Cu6FeO8 (space group Fm-3m, cubic)
functional: r2SCAN meta-GGA
volume: 12.3 Å³ per atom

RhAs2 (space group P21/c)
functional: r2SCAN meta-GGA
theoretical band gap: 0.43 eV
observed: optical gap = 1.15 eV (powder, 298 K, diffuse reflectance)

RaSrHf2O6 (space group Cmmm, orthorhombic)
functional: r2SCAN meta-GGA
theoretical band gap: 4.35 eV

CsCoO2 (space group C2), transition: Néel
functional: PBE+U linear response, Monte Carlo
Néel temperature by linear response: 707 K
observed: CsCoO2 (Cmce): Néel temperature = 423.7 K (by muon-spin relaxation)

RbAlF4 (space group P4/mbm)
functional: r2SCAN meta-GGA
volume: 13.7 Å³ per atom
observed: volume = 13.84 Å³/atom (diffraction)

ZrCd (space group P4/nmm, tetragonal)
functional: r2SCAN meta-GGA
density: 7.75 g/cm³
energy above competing phases: 10 meV/atom
cohesive energy: 3.51 eV/atom
states at Fermi level: 0.70 per eV per atom

ordered AuBr0.25Cl0.75 (space group Pmm2, orthorhombic), compare: mixture
functional: DFT (PBEsol)
volume in PBEsol: 27.28 Å³ per atom
formation energy in PBEsol: -0.153 eV per atom

Rb2CuMnCl6 (space group I4/mmm, tetragonal)
functional: r²SCAN+U+rVV10
density: 3.45 g/cm³
energy above competing phases: 3 meV/atom
states at Fermi level: 0.03 per eV per atom

NaH2PO4 (space group Fdd2, orthorhombic)
functional: r²SCAN+rVV10
net moment: 0.00 μB per atom

Mg7Mn (space group Im-3m, cubic)
functional: r2SCAN meta-GGA
density: 2.20 g/cm³
cohesive energy: 1.84 eV/atom
states at Fermi level: 0.406 per eV per atom

MnHfTe3 (space group R-3)
functional: r²SCAN+rVV10
density: 7.14 g/cm³
energy above competing phases: 66 meV/atom
cohesive energy: 4.28 eV/atom

Ti6Os2Zn (space group Fmmm, orthorhombic)
functional: r²SCAN+rVV10
volume: 15.3 Å³ per atom

TlLu6Sc5O18 (space group Pc)
functional: HSE06 hybrid DFT
theoretical band gap: 3.79 eV

TlNO3 (space group P31, trigonal)
functional: evGW0 from r²SCAN
least direct gap by evGW0: 6.39 eV

Li4NbSe2Br3 (space group P-6m2, hexagonal)
functional: HSE06+D3
theoretical least direct gap: 1.43 eV
density: 4.92 g/cm³
energy above competing phases: 35 meV/atom

ScNiGa2 (space group Cmcm, orthorhombic)
functional: r2SCAN meta-GGA
density: 6.60 g/cm³
energy above competing phases: -49 meV/atom
cohesive energy: 4.28 eV/atom
states at Fermi level: 0.37 per eV per atom